PBEsol run on Hf₄ZnSn [#12] finished: unit cell dimension a = 10.63 angstrom, lattice parameter b = 3.644 angstrom, cell parameter along the c axis = 6.574 angstrom, crystallographic density Dx = 12.29 g/cm³, ⟨dNN⟩ = 2.912 angstrom, lattice parameter β (conventional cell) = 107.7 degrees
PBEsol run on KAgTe [P4/nmm] finished: effective mass of electrons = 0.13 m0
PBEsol run on SnPt₄Se₁₀, nanosheet finished: ionization potential = 5.41 eV
revPBE run on B2 AuCd [Pm-3m], +1.6% biaxial strain in the (001) plane finished: lowest optical phonon frequency at Γ (imaginary shown as negative) = 113.8 cm-1
PBE run on NaCuTiN2 [P-4m2] finished: calculated band-gap energy = 1.16 eV
r2SCAN run on Nb2SnO6 [P-3m1] finished: V/N = 11.4 Å³ per atom; vs lab value: Nb2SnO6 (C2/c): volume = 12.87 Å³/atom (diffraction)
PBEsol run on Hf₂SnGeO₈ [#65], biaxially strained by -0.5% in the (001) plane finished: total (electronic + ionic) dielectric constant = 18.5
SevenNet-l3i5 (machine-learned potential) run on LiNbCl₃ [#194] finished: V/N = 29.7 Å³ per atom
r2SCAN run on YSc₄GaN₆ [#65], biaxially strained by -1.6% in the (010) plane (remark: doubtful) finished: strain energy = 7.916 meV per atom
LDA run on Ga₄Te₂SeS [#6] (remark: doubtful: it includes the strain energy of another functional's geometry) finished: enthalpy of formation = -0.43 eV/atom
PET-OMat-S (machine-learned potential) run on Tl₂NiZrTe₄ [#121] finished: V/N = 31.6 Å³ per atom
PBEsol run on HfCoSi₂ [#47] finished: DOS near EF (about ±0.2 eV) = 0.572 states/eV per atom, average Fermi velocity = 4.112 10⁵ m/s
r2SCAN run on Mg₆CuSb [#38] finished: unit cell dimension a = 4.926 angstrom, lattice parameter b = 6.135 angstrom, cell parameter along the c axis = 11.26 angstrom, crystallographic density Dx = 3.232 g/cm³, ⟨dNN⟩ = 2.842 angstrom
PBEsol run on CdSnPSb [#160], at p = 2 GPa finished: V/N = 28.8 Å³ per atom
PBEsol run on RhCuSbAs [#156] finished: V/N = 17.5 Å³ per atom
PW91 run on La₂ScAlO₆ [#123] (remark: doubtful) finished: mh* (harmonic average over directions) = 1.197 m0
PET-OMAD-S (machine-learned potential) run on TaNb4C5 [R-3m], +4.5% biaxial strain in the (0001) plane, other dimensions held finished: strain energy = 79.78 meV per atom, ⟨σ∥⟩ (tension positive) = 23.96 GPa
PBEsol run on KCd₄P₃ [#166] finished: lowest optical phonon frequency at Γ (imaginary shown as negative) = 41.01 cm-1
optB88-vdW run on In2GaSe2S2 [P3m1] finished: calculated band-gap energy = 0.00 eV
PBEsol run on HfSi₅C₆ [#156] (remark: doubtful: it includes the strain energy of another functional's geometry) finished: enthalpy of formation = -0.16 eV/atom
PBE run on Ti₃Cr₂Al₂C₃ [#166] finished: enthalpy of formation = -0.51 eV/atom
PW91 run on Fe₂CoPt₂Ru₃ [#25], fixed Fe₂CoPt₂Ni₃ cell finished: magnetic moment = 0.64 μB per atom
MACE-MPA-0 (machine-learned potential) run on CdZrO₂Se [#123] finished: V/N = 19.1 Å³ per atom
PBE run on Fe₂Mo [#194], -1% uniaxial strain parallel to [11-20] (remark: doubtful) finished: magnetic moment = 0.39 μB per atom
PBE run on AgIn [#65] finished: DOS near EF (about ±0.2 eV) = 0.321 states/eV per atom, average Fermi velocity = 11.47 10⁵ m/s
PET-OMat-S (machine-learned potential) run on Sb₄S₃SeTe₂, nanosheet, +4% uniaxial strain along the shortest lattice vector finished: strain energy = 7.483 meV per atom, uniaxial membrane stress (negative in compression) = 2.003 N/m
PBE run on LaBiAl₂O₆ [#121], biaxially strained by -0.75% in the (001) plane finished: calculated band-gap energy = 2.54 eV
LDA run on In₂Ga₅As₇ [#160], biaxially strained by -1% in the (0001) plane finished: V/N = 23.4 Å³ per atom
PBEsol run on Mg3Zn2O5 [C2/m], +3% uniaxial strain along [001] finished: calculated min. direct gap = 2.666 eV
rev-vdW-DF2 run on SnGe₃Se₄ [#6] finished: effective mass of electrons = 0.23 m0
r2SCAN+D3(BJ) run on PAsO₄ [#62], (100) biaxial strain, ε∥ = -3%, ε⊥ = 0 finished: ⟨dNN⟩ = 1.570 angstrom, min. P–1NN distance = 1.479 angstrom, first-shell P bond distance (max.) = 1.562 angstrom
r2SCAN run on SrLaCuO₄ [#107], biaxially strained by +1.5% in the (001) plane finished: V/N = 13.3 Å³ per atom